Relaxed structures from a DFT study of B on Si's site in SiO2 (P3221)

They can include metastable forms and reference structures, such as a clean host or a free molecule. Learned potentials proposed many of the starting structures, and made any amorphous part.

A periodic cell (BO48Si23, charge -1), relaxed in DD-RSH-CAM with forces of up to 0.17 eV/Å left:
72
Lattice="-4.9196 -8.521 0 -9.8392 0 0 0 0 -10.8317" pbc="T T T"
Si -13.469 -6.303 -10.821
Si -8.621 -6.336 -10.799
Si -6.096 -2.058 -10.817
Si -10.968 -1.994 -10.788
O -12.104 -6.078 -10.052
O -7.223 -6.047 -10.099
O -4.674 -1.815 -10.14
O -9.6 -1.685 -10.049
O -4.758 -6.731 -9.789
O -9.672 -6.827 -9.715
O -7.165 -2.465 -9.724
O -2.209 -2.47 -9.715
Si -6.128 -6.483 -9.031
Si -3.624 -2.243 -9.022
Si -11.062 -6.587 -8.934
Si -8.511 -2.102 -8.928
O -6.592 -7.831 -8.325
O -4.093 -3.592 -8.325
O -9.03 -3.473 -8.269
O -11.531 -7.888 -8.216
O -10.83 -5.351 -7.936
O -5.978 -5.33 -7.947
O -3.501 -1.098 -7.92
O -8.304 -0.986 -7.859
Si -5.025 -4.277 -7.22
Si -9.945 -4.244 -7.225
B -7.459 -0.001 -7.222
Si -2.589 0.001 -7.221
O -13.222 -7.533 -6.586
O -8.42 -7.421 -6.521
O -10.897 -3.188 -6.5
O -5.908 -3.168 -6.509
O -4.114 -5.049 -6.174
O -6.618 -0.636 -6.222
O -9.016 -4.929 -6.117
O -1.673 -0.689 -6.117
Si -13.432 -6.419 -5.516
Si -6.142 -1.936 -5.507
Si -8.545 -6.277 -5.42
Si -1.207 -2.037 -5.413
O -12.086 -6.057 -4.719
O -7.13 -6.051 -4.726
O -9.675 -1.794 -4.655
O -4.752 -1.697 -4.726
O -4.68 -6.837 -4.395
O -7.183 -2.449 -4.388
O -9.595 -6.705 -4.302
O -2.302 -2.474 -4.345
Si -6.047 -6.525 -3.654
Si -11.017 -6.462 -3.625
Si -8.548 -2.22 -3.621
Si -3.699 -2.185 -3.643
O -11.456 -7.801 -2.883
O -6.567 -7.834 -2.906
O -8.98 -3.565 -2.875
O -4.16 -3.523 -2.918
O -5.888 -5.385 -2.547
O -10.887 -5.288 -2.544
O -8.386 -1.074 -2.524
O -3.508 -1.065 -2.523
Si -7.493 -8.52 -1.806
Si -5.019 -4.274 -1.813
Si -9.941 -4.246 -1.798
Si -7.46 0.001 -1.806
O -8.428 -7.453 -1.09
O -13.307 -7.445 -1.09
O -5.964 -3.229 -1.069
O -10.808 -3.132 -1.065
O -9.088 -4.999 -0.69
O -4.063 -4.957 -0.733
O -6.539 -0.72 -0.727
O -1.651 -0.685 -0.702

A periodic cell (BO48Si23, net moment 1 μB), relaxed in DD-RSH-CAM with forces of up to 0.48 eV/Å left:
72
Lattice="-4.9196 -8.521 0 -9.8392 0 0 0 0 -10.8317" pbc="T T T"
Si -8.635 -6.35 -10.814
Si -3.67 -6.304 -10.816
Si -10.982 -2.011 -10.826
Si -6.07 -2.028 -10.827
O -4.645 -1.801 -10.157
O -7.247 -6.078 -10.082
O -12.128 -5.988 -10.099
O -9.57 -1.751 -10.145
O -9.707 -6.847 -9.74
O -4.75 -6.778 -9.744
O -2.185 -2.467 -9.709
O -7.115 -2.412 -9.689
Si -11.073 -6.471 -9.006
Si -6.142 -6.508 -9.019
Si -3.607 -2.243 -9.032
Si -8.513 -2.088 -8.999
O -6.577 -7.845 -8.277
O -11.684 -7.748 -8.279
O -4.091 -3.594 -8.346
O -8.98 -3.394 -8.22
O -10.795 -5.281 -7.988
O -5.975 -5.333 -7.957
O -8.421 -0.855 -7.994
O -3.497 -1.115 -7.909
B -12.766 -8.224 -7.61
Si -5.014 -4.285 -7.248
Si -9.909 -4.211 -7.219
Si -2.582 -0.029 -7.19
O -13.393 -7.49 -6.65
O -8.439 -7.467 -6.5
O -10.881 -3.197 -6.476
O -5.904 -3.186 -6.51
O -4.103 -5.011 -6.169
O -8.995 -4.952 -6.146
O -1.677 -0.72 -6.073
O -6.504 -0.66 -5.942
Si -13.47 -6.386 -5.511
Si -8.546 -6.296 -5.425
Si -10.985 -2.051 -5.379
Si -6.014 -2.117 -5.348
O -12.072 -6.131 -4.794
O -7.13 -6.054 -4.742
O -4.601 -1.864 -4.691
O -9.569 -1.797 -4.701
O -4.688 -6.812 -4.386
O -9.596 -6.71 -4.304
O -7.121 -2.514 -4.292
O -2.149 -2.522 -4.233
Si -11.026 -6.478 -3.647
Si -6.067 -6.516 -3.65
Si -3.56 -2.272 -3.555
Si -8.527 -2.242 -3.584
O -11.469 -7.8 -2.883
O -6.566 -7.835 -2.911
O -8.994 -3.578 -2.86
O -4.076 -3.593 -2.852
O -5.923 -5.36 -2.558
O -10.926 -5.284 -2.59
O -8.376 -1.082 -2.508
O -3.465 -1.109 -2.479
Si -12.384 -8.51 -1.796
Si -7.475 -8.52 -1.796
Si -9.983 -4.265 -1.812
Si -5.049 -4.275 -1.795
O -8.429 -7.455 -1.106
O -13.322 -7.444 -1.079
O -5.982 -3.189 -1.094
O -10.872 -3.146 -1.109
O -9.14 -5.015 -0.686
O -4.166 -4.967 -0.674
O -6.533 -0.685 -0.71
O -1.629 -0.663 -0.684

A periodic cell (BO48Si23, net moment 1 μB), relaxed in DD-RSH-CAM with forces of up to 0.22 eV/Å left:
72
Lattice="-4.9196 -8.521 0 -9.8392 0 0 0 0 -10.8317" pbc="T T T"
Si -8.615 -6.278 -10.812
Si -6.085 -2.069 -10.827
O -9.603 -1.826 -10.233
O -7.246 -6.004 -10.061
O -4.684 -1.81 -10.127
O -12.153 -6.128 -10.01
O -9.69 -6.8 -9.758
O -4.796 -6.763 -9.825
O -7.154 -2.475 -9.711
O -2.217 -2.483 -9.739
Si -8.603 -2.308 -9.105
Si -11.042 -6.547 -8.953
Si -6.135 -6.477 -9.029
Si -3.619 -2.239 -9.023
O -6.584 -7.822 -8.314
O -9.014 -3.63 -8.342
O -4.071 -3.583 -8.311
O -11.416 -7.869 -8.142
O -8.682 -1.125 -7.956
O -10.872 -5.359 -7.904
O -5.932 -5.339 -7.937
O -3.49 -1.091 -7.928
Si -7.503 -8.516 -7.218
Si -9.952 -4.27 -7.213
Si -5.003 -4.27 -7.216
B -12.024 -8.196 -6.976
O -13.026 -7.423 -6.489
O -8.434 -7.429 -6.52
O -10.862 -3.156 -6.541
O -5.913 -3.171 -6.519
O -6.594 -0.673 -6.22
O -4.09 -4.997 -6.135
O -9.027 -4.94 -6.105
O -1.663 -0.673 -6.114
Si -6.119 -1.98 -5.477
Si -13.392 -6.311 -5.418
Si -8.539 -6.287 -5.412
Si -1.204 -2.029 -5.425
O -7.124 -6.045 -4.732
O -9.674 -1.796 -4.668
O -4.747 -1.695 -4.714
O -12.061 -5.959 -4.62
O -4.669 -6.815 -4.389
O -7.191 -2.453 -4.39
O -2.306 -2.484 -4.371
O -9.594 -6.73 -4.305
Si -6.049 -6.516 -3.652
Si -10.985 -6.482 -3.575
Si -8.561 -2.231 -3.624
Si -3.682 -2.18 -3.636
O -11.46 -7.844 -2.906
O -6.559 -7.837 -2.926
O -8.996 -3.578 -2.884
O -4.152 -3.518 -2.917
O -10.837 -5.371 -2.451
O -5.884 -5.385 -2.541
O -8.402 -1.09 -2.525
O -3.51 -1.045 -2.528
Si -7.508 -8.482 -1.823
Si -5.006 -4.277 -1.813
Si -9.948 -4.239 -1.79
Si -7.466 -0.023 -1.816
O -10.923 -3.141 -1.172
O -13.301 -7.463 -1.099
O -8.411 -7.367 -1.13
O -5.96 -3.249 -1.058
O -4.045 -4.967 -0.741
O -6.55 -0.74 -0.728
O -1.698 -0.659 -0.698
O -9.078 -4.895 -0.626
Si -3.653 -6.325 -0.004
Si -1.212 -2.023 -0.05
